Computed values

r2SCAN+rVV10 gives potassium lithium aluminum sulfide (KLiAl₂S₄) in P2₁, No. 4 a net magnetic moment μ of 0.00 μ_B/atom.
r2SCAN+U+rVV10 gives copper iron bromide (CuFeBr₄) in P4̄2c, No. 112 a max. atomic moment of 3.83 Bohr magnetons, a magnetization of 0.00 T and a magnetic energy difference ΔE = E_other − EFM (lowest-energy other order) of -8.1 meV per magnetic atom.
DFT (r2SCAN) predicts that nickel iron oxide (Ni₃Fe₃O₈) in R3̄m, No. 166 has a net magnetic moment μ of 0.00 μ_B/atom.
G0W0 with the Wannier-Mott model (from r2SCAN) predicts that cubic cesium tin bromide has a G0W0-BSE energy of the first direct exciton of 1.18 eV.
hybrid DFT (HSE06) gives LiScZr2Se6 in P-31m a theoretical E_gap of 1.22 eV.
DFT (r2SCAN) predicts that GaLiSi₂O₆ in C2, No. 5 has a theoretical smallest direct gap of 5.37 eV.
DFT (r2SCAN) gives lanthanum platinum germanide (La₄Pt₃Ge₄) in C2/m, No. 12 an enthalpy of formation of -1.08 eV atom⁻¹.
r2SCAN+rVV10 gives rubidium molybdenum chloride (Rb₃Mo₂Cl₉) in P6₃/mmc, No. 194 an average volume per atom of 26.4 A^3/atom. In the lab, it shows a volume of 27.00 Å³/atom (diffraction).
DFT (r2SCAN) predicts that the Co-Zn-Al compound Co₅ZnAl₄ in C2/m, No. 12 has a density ρ of 6.89 g/cm3, a decomposition energy (negative if stable) of 31 meV atom⁻¹, a cohesive energy Ec of 4.35 eV atom⁻¹ and an electronic density of states at the Fermi level N(EF) of 0.22 per eV per atom.
hybrid DFT (HSE06) gives CsCu2F6 in I41/amd a HSE06 band gap of 0.00 eV.
r2SCAN+U gives LiFePO₄ (lithium iron phosphate) in Pnma, No. 62 a density ρ of 3.61 g/cm3 and a decomposition energy (negative if stable) of -15 meV atom⁻¹. In the lab, LiFePO4 (Pnma) shows a density of 3.595 g/cm³ (triphylite, X-ray cell).
G0W0@r2SCAN predicts that barium lutetium magnesium oxide (BaLu₂MgO₅) in Immm, No. 71 has a G0W0-corrected r2SCAN minimum direct band gap of 4.94 eV and an Eg,dir − Eg (G0W0 on r2SCAN) of 0.00 eV.
DFT (r2SCAN) predicts that uranium rhenium carbide (U₂ReC₂) in I4/mmm, No. 139 has a net magnetic moment μ of 0.00 μ_B/atom.
DFT (r2SCAN) predicts that EuB2O3F2 in P31m has an enthalpy of formation of -3.13 eV atom⁻¹.
DFT (r2SCAN) predicts that BaB₂O₄ (BBO) in Aea2, No. 41 has an enthalpy of formation of -2.88 eV atom⁻¹.
DFT (r2SCAN) predicts that FeO₂H₂F in Cc, No. 9 has a density ρ of 3.37 g/cm3, a decomposition energy (negative if stable) of 32 meV atom⁻¹ and a cohesive energy Ec of 4.20 eV atom⁻¹.
hybrid DFT (HSE06) predicts that chromium titanium fluoride (CrTiF₆) in R3̄, No. 148 has a theoretical smallest direct gap of 2.61 eV.
r2SCAN+U gives HeCoF₃ in I4₁/a, No. 88 an enthalpy of formation of -1.68 eV atom⁻¹.
r2SCAN+U+rVV10 predicts that thallium manganese chloride (Tl₂MnCl₅) in P4/mmm, No. 123 has a density ρ of 4.72 g/cm3 and a decomposition energy (negative if stable) of 65 meV atom⁻¹.
DFT (r2SCAN) predicts that LiGaO₂ (lithium gallate) in Pmc2₁, No. 26 has a density ρ of 4.25 g/cm3 and a cohesive energy Ec of 4.73 eV atom⁻¹. Experimentally, LiGaO2 (orthorhombic, Pna21) has a density of 4.175 g/cm³.
r2SCAN+U gives CaNiO2Cl in Cmcm an enthalpy of formation of -1.92 eV atom⁻¹.
DFT-PBE predicts that Rb2PdTeO5 in P21/m has a net magnetic moment μ of 0.00 μ_B/atom.
DFT-PBE predicts that TmIrPt2B in P4mm has a density ρ of 16.20 g/cm3 and an electronic density of states at the Fermi level N(EF) of 0.46 per eV per atom.
DFT (r2SCAN) gives Cs₂GeSi in C2, No. 5 an average volume per atom of 40.4 A^3/atom.
hybrid DFT (HSE06) predicts that SrCuCoF7 in C2/c has an average volume per atom of 14.5 A^3/atom.
r2SCAN+D4 predicts that LuBr3 in R-3 has an average volume per atom of 33.5 A^3/atom.
r2SCAN+rVV10 predicts that yttrium nickel bromide (YNi₂Br₆) in P3̄1m, No. 162 has an average volume per atom of 26.2 A^3/atom.
hybrid DFT (HSE06) predicts that Ra4SrUO8 in C2 has a theoretical E_gap of 3.50 eV.
DFT (r2SCAN) gives vanadium tungsten carbide (VWC₂) in R3m, No. 160 (remark: the magnetic order is undecided) a max. atomic moment of 0.37 Bohr magnetons and an absolute spin polarisation at the Fermi level of 15 %.
r2SCAN+U predicts that strontium iron oxide (SrFe₂O₄) in R3̄m, No. 166 has a max. atomic moment of 4.01 Bohr magnetons, a magnetization of 0.00 T and a magnetic energy difference ΔE = E_other − EFM (lowest-energy other order) of -1 meV per magnetic atom.
DFT (r2SCAN) gives Rb2Ba9O9 in I4/mmm an enthalpy of formation of -2.42 eV atom⁻¹.
DFT-PBE predicts that chromium cobalt boride (CrCoB₂) in I4̄m2, No. 119 has a net magnetic moment μ of 0.00 μ_B/atom.